DFT results

| compound | space group | system | method | mean atomic volume [Å^3/atom] | experiment |
|---|---|---|---|---|---|
| Be2Os(CN)6 | P-31m | - | r2SCAN | 12 | - |
| LiRhPb | Pnma, #62 | - | r2SCAN | 17 | - |
| Zn2Pt3O8 | C2/m, #12 | no spin | r2SCAN | 12 | - |
| TlBiFeO3Br | P4/nmm | - | r²SCAN+U+rVV10 | 18 | - |
| Cs2PbMnF6 | Fm-3m | - | r²SCAN+U | 19 | - |
| InRh(BO3)2 | R-3 | - | r²SCAN+rVV10 | 10 | - |
| defect chalcopyrite zinc indium selenide | - | - | r²SCAN+rVV10 | 27 | volume = 26.60 Å³/atom (diffraction) |
| zirconium monohydride | R-3, #148 | - | r2SCAN | 12 | ZrH (P42/mmc): volume = 13.01 Å³/atom (diffraction) |
| ZnBeGa2Te5 | P1, #1 | no spin | r2SCAN | 29 | - |
| WNi4Os3 | P-6m2, #187 | - | r2SCAN | 13 | - |
| aluminum monophosphide | P6cc, #184 | no spin | r2SCAN | 25 | - |
| CaCoGe | P4/nmm, #129 | - | r2SCAN | 19 | - |
| cobaltic fluoride | Ibam, #72 | - | HSE06 | 14 | CoF3 (R-3c): volume = 12.09 Å³/atom (diffraction) |
| SrCuAl2Si | P4/nmm, #129 | - | PBE | 19 | - |
| cubic perovskite CsYbF3 | Pm-3m, #221 | - | r2SCAN | 19 | - |
| CrAt3 | R-3 | - | HSE06+D3 | 34 | - |
| CaNiO3 | P6_3mc, #186 | no spin | r2SCAN | 11 | - |
| dipotassium hexachlororuthenate | I4/mmm, #139 | - | r²SCAN+rVV10 | 25 | - |
| V6SiP | Pm-3, #200 | - | PBE | 13 | - |
| IrPtCu2Zn4 | P4/mmm, #123 | - | r2SCAN | 13 | - |
| CaRhP | I4_1md, #109 | - | r2SCAN | 19 | - |
| MnRhAs | P4/nmm | - | r2SCAN | 15 | MnRhAs (P-62m): volume = 15.02 Å³/atom (diffraction) |
| caesium hexachlorotantalate | P312, #149 | - | r2SCAN | 38 | - |
| As2SeS2 | P2_1/c, #14 | - | r²SCAN+rVV10 | 24 | - |
| (SOCl2)(PO2Cl3) | P1, #1 | - | r²SCAN+D4 | 23 | - |
| Hg4B6O11 | C2, #5 | - | r²SCAN+rVV10 | 13 | - |
| manganese(III) arsenate | P2_1/c, #14 | - | r²SCAN+U | 10 | - |
| ScRhGe | Pnma | - | r2SCAN | 17 | - |
| CuMnTeO6 | C2, #5 | - | r²SCAN+U | 11 | - |
| K3P7S19 | P2_1, #4 | - | r²SCAN+rVV10 | 24 | - |
| rhodium diarsenide | Pa-3, #205 | - | r2SCAN | 18 | - |
| CdHfTeO6 | R3, #146 | - | r²SCAN+D3 | 13 | - |